Simulation summary

LDA run on Mg4ZrGeO8 (#82) finished: volume = 12.6 Å³ per atom
PBEsol run on Se (#5) finished: volume = 23.9 Å³ per atom; vs experiment: Se (P21/c): volume = 29.81 Å³/atom (299 K, diffraction)